Crystal & Symmetry & Theory & Remark & Result & observed \\
\hline
Ru₃CoNb₂ & Cmmm, No. 65 & PET-OMat-S (machine-learned potential) & - & Hill shear modulus 84.77 GPa; VRH-averaged elastic modulus E 227.0 GPa; Poisson's ratio (Hill) 0.339; longitudinal sound velocity v_l (polycrystalline) 5.811 km/s; transverse elastic wave velocity in the polycrystal 2.869 km/s; Debye temperature from elastic wave velocities 391.2 K & - \\
HgSrBaGe & F4̄3m, No. 216 & r²SCAN & - & Hill shear modulus 22.41 GPa; VRH-averaged elastic modulus E 55.17 GPa; c11 66.38 GPa; c12 18.07 GPa; c44 21.32 GPa; Poisson's ratio (Hill) 0.231 & - \\
Zn₃HgCdS₅ & R3m, No. 160 & MACE-MPA-0 (machine-learned potential) & - & Hill shear modulus 22.11 GPa; VRH-averaged elastic modulus E 58.99 GPa; c11 91.74 GPa; c12 39.38 GPa; c13 39.14 GPa; c33 117.4 GPa & - \\
Al₅Ir₂Co₂Rh & P4/mmm, No. 123 & HSE06 & doubtful & Hill shear modulus 126.2 GPa; VRH-averaged elastic modulus E 310.2 GPa; c11 363.4 GPa; c12 103.2 GPa; c13 121.2 GPa; c33 302.3 GPa & - \\
Zr₂TiMo₂N₅ & R3m, No. 160 & MACE-MPA-0 (machine-learned potential) & - & Hill shear modulus 83.18 GPa; VRH-averaged elastic modulus E 222.3 GPa; c11 327.2 GPa; c12 171.7 GPa; c13 185.4 GPa; c33 299.2 GPa & - \\
In₄Se₃S₂ & C2/m, No. 12 & PET-OMat-S (machine-learned potential) & - & Hill shear modulus 21.57 GPa; VRH-averaged elastic modulus E 54.94 GPa; Poisson's ratio (Hill) 0.273; longitudinal sound velocity v_l (polycrystalline) 3.561 km/s; transverse elastic wave velocity in the polycrystal 1.988 km/s; Debye temperature from elastic wave velocities 223.3 K & - \\
Al₂MoNb₃C₂ & P3m1, No. 156 & PET-OMat-S (machine-learned potential) & - & Hill shear modulus 100.9 GPa; VRH-averaged elastic modulus E 251.9 GPa; c11 286.7 GPa; c12 79.63 GPa; c13 124.2 GPa; c33 271.3 GPa & - \\
Cu₃Pt₂ & I4/mmm, No. 139 & PET-MAD-S 1.6 (machine-learned potential) & - & Hill shear modulus 59.00 GPa; VRH-averaged elastic modulus E 159.6 GPa; c11 260.9 GPa; c12 128.3 GPa; c13 168.1 GPa; c33 186.8 GPa & - \\
Ag₄Ni₅ & I4/mmm, No. 139 & EAM (force field) & - & Hill shear modulus 31.42 GPa; VRH-averaged elastic modulus E 86.63 GPa; c11 181.8 GPa; c12 70.10 GPa; c13 105.6 GPa; c33 144.3 GPa & - \\
R-niobia & - & HSE06+D3(BJ) & - & Hill shear modulus 57.45 GPa; VRH-averaged elastic modulus E 155.0 GPa; Poisson's ratio (Hill) 0.349; longitudinal sound velocity v_l (polycrystalline) 7.325 km/s; transverse elastic wave velocity in the polycrystal 3.529 km/s; Debye temperature from elastic wave velocities 494.0 K & Nb2O5 (P2/m): shear modulus 58.5 GPa (polycrystal, 295 K, sonic resonance), Poisson's ratio 0.32 (polycrystal, 295 K, sonic resonance); Nb2O5 (phase not stated): Young's modulus 180 GPa (298 K) \\
HgCdCu₄Br₈ & Amm2, No. 38 & PBEsol & - & Hill shear modulus 7.50 GPa; VRH-averaged elastic modulus E 19.97 GPa; median optical transition energy E_med 4.156 eV; Poisson's ratio (Hill) 0.331; longitudinal sound velocity v_l (polycrystalline) 2.335 km/s & - \\
SnPd₄U & F4̄3m, No. 216 & MACE-MPA-0 (machine-learned potential) & - & Hill shear modulus 32.61 GPa; VRH-averaged elastic modulus E 90.49 GPa; c11 167.0 GPa; c12 117.7 GPa; c44 39.31 GPa; Poisson's ratio (Hill) 0.388 & - \\